Simulation summary

## scandium zirconium selenide (Sc6ZrSe8) (I4/mmm), selenium-site sulfur (6-fold site), 1/16 substitution
optPBE-vdW results
energy of substitution: -0.90 eV

## KHfBr2Cl (Cmcm)
PBEsol results
E_form: -1.43 eV atom⁻¹

## rock salt titanium(III) nitride (Fm-3m), titanium-site lutetium, 1/16 substitution
r2SCAN results
energy of substitution: 0.56 eV

## TaMoFe4, (10-10) film, about 8 Å thick
r2SCAN results
remark: doubtful
magnetic moment per atom: 1.41 μB/atom

## (110)-oriented MnP-type platinum monogermanide surface, thickness t = 9.4 Å
HSE06 results
electron work function: 4.73 eV

## WMo8Pt3 intermetallic (P2/m), neutral platinum antisite on the molybdenum site (site 5 of 5), 24-atom host supercell, chemical potentials taken from the elemental phases
r²SCAN+SOC results
remark: doubtful: it includes the strain energy of another functional's geometry
ΔE_f: -0.74 eV

## LaSc5Al4 intermetallic (P4/mmm), (110) slab, thickness t = 9.5 Å
r2SCAN results
density of states N(E) averaged over approximately E_F ± 0.2 eV: 0.810 states/eV per atom

## Be2SbN3 (Cmc21)
PBEsol+D3(BJ) results
atomic volume: 9.4 A^3/atom

## Mg5RhAg intermetallic (P4/mmm), neutral vacant magnesium site (11-fold site), 28-atom host supercell, chemical potentials taken from the elemental phases
mBEEF results
remark: doubtful: it includes the strain energy of another functional's geometry
ΔE_f: 0.60 eV

## Fe3O4 (I41/amd)
TM results
density of states N(E) averaged over approximately E_F ± 0.4 eV: 0.692 states/eV per atom
spin polarization around the Fermi energy: -46.65 %
largest atomic spin magnetic moment: 3.974 μB
measured: Fe3O4 (Fd-3m): ordered moment = 4 μB (powder, for Fe, 298 K, A (tetrahedral) site, room temperature uncertain)

## TiZn3 intermetallic (P6_3/mmc), (0001) slab, thickness t = 4.3 Å
vdW-DF-C09 results
density of states N(E) averaged over approximately E_F ± 0.2 eV: 0.848 states/eV per atom

## lanthanum aluminum silicide (LaAl2Si2) (P-3m1), neutral vacant lanthanum site, supercell of 45 atoms
r²SCAN+SOC results
density of states N(E) averaged over approximately E_F ± 0.4 eV: 0.281 states/eV per atom

## LiP (lithium monophosphide) (P2_1/c)
PBEsol results
atomic volume: 15.2 A^3/atom
measured: volume = 15.58 Å³/atom (diffraction)

## Ni2In3 intermetallic (P-3m1), (11-20) slab, thickness t = 6.5 Å
r2SCAN results
electron work function: 4.41 eV

## Hf2TlC MAX phase, thallium-site tin, 1/8 substitution
HSE06 results
energy of substitution: -0.63 eV

## SnInSbTe4 (R3m), sheet, 1 layer
HSEsol results
remark: doubtful
electron affinity (EA): 4.91 eV

## titanium tin carbide (Ti3SnC) (Cmcm), neutral vacant tin site, supercell of 30 atoms
HSE06 results
density of states N(E) averaged over approximately E_F ± 0.4 eV: 0.518 states/eV per atom

## BaPtGa2 (R-3m), (11-20) surface, 6.4 Å film
r2SCAN results
surface energy σ: 0.85 J m-2

## YBiSb4O8BrCl (I4mm)
HSE06 results
hole effective mass m_h* harmonically averaged over directions: 0.727 m₀

## barium tungsten oxide (BaW4O12) (Im-3m), tungsten-site tin, 1/8 substitution
OFR2 results
remark: doubtful: it includes the strain energy of another functional's geometry
energy of substitution: 2.63 eV

## (110)-oriented CsCl-type LiTl surface, thickness t = 21.7 Å
HSE06 results
remark: doubtful: it includes the strain energy of another functional's geometry
surface energy σ: 0.56 J m-2

## RuRh4 (R-3m), (10-11) surface, 6.9 Å film
PBEsol results
density of states N(E) averaged over approximately E_F ± 0.2 eV: 1.451 states/eV per atom

## magnesium cadmium selenide (MgCd2Se3) (Cm)
PBEsol results
remark: doubtful: it relaxed to a cell whose proportions differ from the given one's by over 8%
theoretical maximum gap around the Fermi energy: 0.995 eV
theoretical E_gap (HOMO-LUMO): 0.995 eV

## TaCo6Al intermetallic (P-6m2), neutral tantalum antisite on the cobalt site (site 1 of 2), 24-atom host supercell, chemical potentials taken from the elemental phases
PBEsol results
ΔE_f: 0.33 eV